ZrTiN$_{2}$I$_{2}$ (Pmm2, orthorhombic), 2D form, 2L
functional: LDA
remark: doubtful
ionization potential: 5.55 eV

β-Sn3N4 (P63/m), (0001) surface, 3.5 Å film
functional: PBE
ionization potential: 6.05 eV
expt.: Sn3N4 (Fd-3m): ionisation energy = 5.9 eV (film)